Computed values

PBE+U predicts that RbCoW2O8 [C2/m, #12] has a maximum local spin moment of 3.180 μ_B.

r²SCAN gives Na2MnO2F [C2/m, #12] a maximum local spin moment of 3.720 μ_B.

r²SCAN gives CsVAs2O8 [C2/m, #12] a maximum local spin moment of 0.000 μ_B.

PBE+U gives CoF2 [P42/mnm] (-1.5% biaxial strain in the (001) plane) a maximum local spin moment of 2.683 μ_B. Measurements on unstrained CoF2 (rutile, P42/mnm) find an ordered moment of 2.57 μB (powder, for Co, neutron diffraction).